lutetium cobalt oxide (LuCoO₃) in P-3m1
functional: r2SCAN+U
calculated energy gap: 0.00 eV

SrCuTeF in P4/nmm
functional: r2SCANh
calculated energy gap: 2.51 eV

Sr₂CrRuO₆ in Cmc2₁
functional: r2SCAN
calculated energy gap: 0.77 eV

barium hexafluorostannate (BaSnF₆) in R-3
functional: HSE06
calculated energy gap: 7.87 eV

RbSn in P4₂/n
functional: r2SCAN
calculated energy gap: 1.11 eV

TlBa₂NbO₆ in Fm-3m
functional: r2SCANh
calculated energy gap: 3.62 eV

Li₇N₂Cl in R-3m
functional: DD-r2SCANH
calculated energy gap: 3.40 eV

NaCaYF₆ in P3
functional: HSE06
calculated energy gap: 9.96 eV

PdCl2 in P-1
functional: HSE06
calculated energy gap: 2.20 eV

PaO₂I in P-3m1
functional: HSE06
calculated energy gap: 1.72 eV

FeRuO4 in I41md
functional: r2SCAN+U
calculated energy gap: 0.33 eV

NaLi₂ScBr₆ in C2
functional: r2SCAN+rVV10
calculated energy gap: 3.62 eV

KNi₂NbO₆ in P312
functional: HSE06
calculated energy gap: 2.76 eV

Ho₆OsAu₂ in P-62m
functional: r2SCAN
remark: 4f levels left out
calculated energy gap: 0.00 eV

HgSnBr₂F₄ in I-4m2
functional: HSE06
calculated energy gap: 1.83 eV

BaGaSiH in P3m1
functional: PBE
calculated energy gap: 0.57 eV

LiSnF₃ in R3m
functional: an optimally tuned hybrid with spin-orbit coupling
calculated energy gap: 6.39 eV

calcium diazide (Ca(N₃)₂) in Fddd
functional: r2SCAN
calculated energy gap: 3.90 eV

ordered Rb₀.₇₅K₁.₂₅O in P-43m
functional: HSE06
calculated energy gap: 2.90 eV

CsHg2I5 in R32, start: r²SCAN
functional: GW (G0W0 from r2SCAN)
calculated energy gap: 2.61 eV

KMo2Cl5F2 in C2
functional: HSE06
calculated energy gap: 3.68 eV

Gd₂MoO₆ in Ccce
functional: PBE
calculated energy gap: 2.57 eV
lab value: Gd2MoO6 (C2/c): band gap 3.28 eV (powder, absorption edge from reflection spectrum)

MnVO₃-I
functional: r2SCAN+rVV10
calculated energy gap: 0.62 eV

Zr₂TiO₃ in P-62m
functional: HSE06
calculated energy gap: 0.00 eV

HfPH in P6₃/mmc
functional: PBE
calculated energy gap: 0.06 eV

RbNa₂Au₃Bi₂ in R-3m
functional: HSEsol
calculated energy gap: 0.25 eV

Ba₂SrCl₆ in Immm
functional: HSE06
calculated energy gap: 6.78 eV

PaRu₂OsB in P4/mmm
functional: r2SCAN
calculated energy gap: 0.00 eV

Mo₃O₃Cl₁₁ in P1
functional: r2SCAN+U+rVV10
calculated energy gap: 0.54 eV

Ni₂Pd₄CuZn in P4/mmm
functional: r2SCAN
calculated energy gap: 0.00 eV

KAgF₆ in R-3
functional: HSE06
calculated energy gap: 3.56 eV

Li7V2O2Cl9 in Immm
functional: r2SCAN+U+rVV10
calculated energy gap: 1.60 eV